First-principles data

Formula & Symmetry & System & experimental value & Method & Remark & Computed E$_{gap}$ [eV] \\
\hline
HfRh2Zn & Pmmm & - & - & hybrid DFT (HSE06) & - & 0.00 \\
SrPdAuAg & I-4m2 & on the lattice of CaPdAuAg & - & DFT-PBEsol & - & 0.00 \\
orthorhombic AlIn$_{3}$As$_{2}$Sb$_{2}$ & No. 25 & ε_[010] = +1%, uniaxial & - & GW (G₀W₀@r²SCAN) & - & 0.46 \\
monoclinic sodium aluminum selenide NaAlSe$_{2}$ & No. 15 & +0.8% biaxial strain parallel to (001) & - & DFT (LDA) & - & 2.33 \\
orthorhombic silicon disulfide & - & - & - & rev-vdW-DF2 & - & 2.52 \\
tetragonal lead mercury sulfide PbHg$_{3}$S$_{4}$ & No. 121 & - & - & r²SCAN0+SOC & - & 2.38 \\
monoclinic ScSbTi$_{4}$O$_{11}$ & No. 8 & - & - & PBE0 & - & 3.65 \\
monoclinic Pt$_{2}$S$_{3}$Se & No. 6 & - & - & optB88-vdW & - & 0.39 \\
monoclinic YSeO$_{3}$F & No. 11 & uniaxially strained by +1.5% along [100], zero transverse strain & - & MS-PBEl & - & 4.51 \\
triclinic Al$_{2}$K$_{2}$Se$_{3}$S & No. 1 & - & - & hybrid DFT (HSE06) & - & 3.69 \\
tetragonal In$_{2}$BeSiN$_{4}$ & No. 121 & - & - & hybrid DFT (HSE06) & - & 2.53 \\
Cs2KNaOI2 & Immm & -2.4% biaxial strain in the (001) plane & - & vdW-DF-cx & - & 1.72 \\
cubic cadmium selenide & No. 216 & ε_[111] = +1.5%, uniaxial & unstrained CdSe (sphalerite, F-43m): band gap 1.7 eV (300 K, direct) & MN15 & - & 2.42 \\
Sr2Ca4Te3Se3 & C2/m & - & - & evGW0@r²SCAN & - & 3.35 \\
cubic cadmium peroxide & - & - & - & WC & - & 1.19 \\
triclinic manganese tin fluoride MnSnF$_{6}$ & No. 2 & lattice fixed to that of CuSnF$_{6}$ & - & N12-SX & - & 3.29 \\
Fe2Al & I4/mcm & - & - & hybrid DFT (HSE06) & - & 0.00 \\
cubic manganese palladium carbide Mn$_{3}$PdC & No. 221 & - & - & hybrid DFT (HSE06) & not the ground state & 0.00 \\
trigonal indium aluminum nitride InAl$_{5}$N$_{6}$ & No. 157 & lattice fixed to that of GaAl$_{5}$N$_{6}$ & - & vdW-DF & - & 3.84 \\
monoclinic Mg$_{3}$CdS$_{2}$Te$_{2}$ & No. 6 & ε$_{biax}$ = +1.5% in the (001) plane, all other strains zero & - & hybrid DFT (HSE06) & - & 1.85 \\
Cd2STe & P-4m2 & +3.6% uniaxial strain along [100], other dimensions held & - & hybrid DFT (HSE06) & - & 1.21 \\
rhombohedral magnesium germanium nitride (MgGeN$_{2}$) & No. 160 & - & MgGeN2 (Pna21): band gap 4.28 eV (film, optical transmittance) & TPSS & - & 0.25 \\
Al3GaTe2SeS & Cm & - & - & rVV10 & - & 0.71 \\
monoclinic TiWSiGe$_{3}$ & No. 8 & - & - & hybrid DFT (HSE06) & - & 0.00 \\
δ-AuSn & P63/mmc & - & band gap 0 eV (B8_1, a metal, no gap) & WC & - & 0.00 \\
B3 beryllium selenide & - & shear strain of +2.25% between the [001] and [110] directions & unstrained BeSe (adamantine, F-43m): band gap 4.3 eV (300 K) & hybrid DFT (HSE06) & - & 3.43 \\
rhombohedral Ag$_{2}$GeTeO$_{6}$ & No. 146 & - & - & RS-DDH+SOC & - & 2.65 \\
tetragonal BaCaMg intermetallic & No. 107 & +1% biaxial strain parallel to (110) & - & DFT (r2SCAN) & - & 0.00 \\
triclinic mercury indium aluminum iodide Hg$_{2}$InAlI$_{4}$ & No. 1 & +1.5% biaxial strain parallel to (001) & - & optB88-vdW & - & 1.72 \\
trigonal strontium mercury copper arsenide SrHgCu$_{2}$As$_{2}$ & No. 164 & - & - & hybrid DFT (HSE06) & - & 0.00 \\
tetragonal Ga$_{2}$Ag$_{2}$Ir$_{2}$TiHf & No. 115 & lattice fixed to that of HfTiIr$_{2}$Cu$_{2}$Ga$_{2}$ & - & DFT (r2SCAN) & - & 0.00 \\
β-TaNO & - & - & band gap 2.37 eV (powder, optical) & r²SCAN+D3(BJ)-ATM & - & 2.34 \\